Simulation summary

| formula | symmetry | case | experiment | functional | remark | result |
|---|---|---|---|---|---|---|
| Hf3TiSe7Te | P3m1 | - | - | r2SCAN+rVV10 | - | E_f -1.4 eV per atom |
| Pb7S5Se2 | C2/m | under biaxial strain of +3% in the (001) plane, other dimensions fixed | - | DFT-PBEsol | doubtful: the gap is so narrow that the bands may be inverted | hole effective mass (harmonic mean over directions) 0.135 m_e |
| FeCo2Sn | P4/mmm | -1.6% biaxial strain in the (001) plane | FeCo2Sn (Fm-3m): saturation moment per atom = 1.295 μB (film, 5 K, magnetometry) | optPBE-vdW | - | magnetic moment per atom 1.3 μ_B/atom |
| Pb4Zr3O10 | I4/mmm | - | - | DFT-PBEsol | - | volume 15 Å³ per atom |
| CdCu3O4 | R-3m | - | - | DFT-r2SCAN | - | E_f -0.7 eV per atom |
| V7Ru | I4/mmm | uniaxial strain ε = -3% along [001] | - | SOGGA11 | - | density of states within about 0.2 eV of the Fermi energy 1.198 states/eV per atom; strain energy 8.238 meV/atom; tension-positive uniaxial stress -6.128 GPa |
| Au2SnSb2 | R-3m | (0001) plane strained biaxially by -3% | - | DFT-r2SCAN | - | volume 24 Å³ per atom |
| AgGaSe2O8 | C2/m | uniaxial strain ε = +2.4% along [001] | - | DFT-HSE06 | - | calculated energy band gap 3.3 eV |
| Sc2TiVO6 | R3 | - | - | HLE16 | not the ground state | magnetic moment per atom 0.3 μ_B/atom |
| Co3Ag4Cu | P2/m | - | - | DFT-PBEsol | - | reflectance at 589 nm 60.91 %; RI at 589 nm 2.247; extinction coefficient at 589 nm 3.529; RI at 193 nm 1.174; extinction coefficient at 193 nm 1.544 |
| C20H16Br4InS8Se8 | P-1 | under 2 GPa pressure | - | r2SCAN+D3(BJ) | - | density of states within about 0.4 eV of the Fermi energy 0.061 states/eV per atom |
| half-Heusler UPtSn | - | - | - | DFT-PBEsol | - | density of states within about 0.2 eV of the Fermi energy 2.337 states/eV per atom; average Fermi velocity 0.488 10⁵ m/s; spin polarisation near the Fermi level 99.04 %; Hill-averaged shear modulus GH 40.21 GPa; VRH Young's modulus 109.1 GPa; c11 194.8 GPa |
| Ga6IrTeSe | P-62m | - | - | DFT-PBEsol | - | volume 20 Å³ per atom |
| δ-Al3Ni2 | P-3m1 | under +1.5% shear between [1-100] and [11-20] | - | DFT-r2SCAN | - | calculated energy band gap 0.0 eV |
| rh-indium oxide | - | uniaxial strain ε = -4.5% along [1-100] | - | DFT-PBEsol | doubtful | hole effective mass (harmonic mean over directions) 1.339 m_e |
| Sn3SeTe2 | P-3m1 | - | - | DFT-r2SCAN | - | volume 31 Å³ per atom |